DFT results

| Compound | Symmetry | Case | Method | Remark | Result | measured |
|---|---|---|---|---|---|---|
| TiSSe | P-3m1 | at 2 GPa | optB88-vdW | - | volume 19.9 Å³/atom | - |
| TiSnS4 | - | sheet | PET-OMat-S (machine-learned potential) | - | formation energy from the elements -0.78 eV atom⁻¹ | - |
| TaNSe | P21/c | - | r²SCAN | - | volume 14.6 Å³/atom | - |
| ZnO | F-43m | - | PET-OMAD-S (machine-learned potential) | - | GH 38.50 GPa; isotropic Young's modulus in the Voigt–Reuss–Hill (VRH) scheme 106.0 GPa; elastic constant C11 169.1 GPa; elastic constant C12 129.8 GPa; elastic constant C44 60.27 GPa | ZnO (P63mc): Young's modulus = 123 GPa (298 K, isotropic average from single-crystal elastic constants); ZnO (hexagonal, P63mc): shear modulus = 45 GPa (293 K, polycrystal average from single-crystal data) |
| Rh | Fm-3m | - | PBE | - | unit cell dimension a 3.839 Å; volumetric mass density 12.08 g/cm^3; average nearest-neighbor distance 2.714 Å | a = 3.803 Å (fcc), density = 12.4 g/cm³ (cubic) |
| ZrAlCN | P4/mmm | biaxially strained by -0.75% in the (001) plane | PET-OMAD-S (machine-learned potential) | - | volume 10.9 Å³/atom | - |
| In3GaSe2S2 | P3m1 | at 6 GPa | PET-MAD-S 1.6+D3(BJ) (machine-learned potential) | without LO-TO splitting | maximum zone-center phonon frequency (no LO-TO splitting) 327 1/cm | - |
| GaAlAsSb | Cm | - | PBE | - | unit cell dimension a 15.67 Å; cell length b 4.214 Å; c 7.311 Å; volumetric mass density 4.555 g/cm^3; average nearest-neighbor distance 2.548 Å; lattice angle β of the conventional cell 117.6 deg | - |
| PtMn3N | R-3m | biaxially strained by +3% in the (10-10) plane | PET-OMat-S (machine-learned potential) | - | E_strain 21.20 meV/atom; mean in-plane stress (negative in compression) 8.588 GPa | - |
| VZr2CN2 | P3m1 | on the lattice of HfZr2CN2 | PBE | - | mean density of states in a window of roughly ±0.2 eV centred on EF 0.490 states/eV per atom; unscreened plasma energy averaged over polarisation directions 3.831 eV; bare in-plane plasma frequency ωp,ab 4.246 eV; unscreened plasma frequency along c 2.823 eV; orientation-averaged ρλ product 12.54 10⁻¹⁶ Ω m²; basal-plane resistivity scaling figure of merit (ρ0λ) 10.15 10⁻¹⁶ Ω m² | - |
| Au2RbKO4 | Amm2 | biaxially strained by -1% in the (001) plane | PET-MAD-S 1.6+D3(BJ) (machine-learned potential) | - | volume 19.7 Å³/atom | - |
| Al3Te4 | Fd-3m | - | PBE+D3 | - | formation energy from the elements -0.32 eV atom⁻¹ | - |
| CoPd2Ni3 | Amm2 | -1.2% biaxial strain in the (001) plane | PBE | - | longest center-to-vertex distance in the Pd coordination polyhedron 2.677 Å; (001) out-of-plane strain 1.622 % | - |
| ZnCdMg2O4 | Pm | - | SevenNet-l3i5 (machine-learned potential) | - | compression modulus 109 GPa | - |
| Sn2TiSiO8 | Cmm2 | - | rigid-ion Morse (force field) | - | volume 10.6 Å³/atom | - |
| CoSe | P63/mmc | - | vdW-DF-C09 | - | minimum optical phonon frequency ω_min at the Γ point (imaginary modes negative) 100.0 1/cm | - |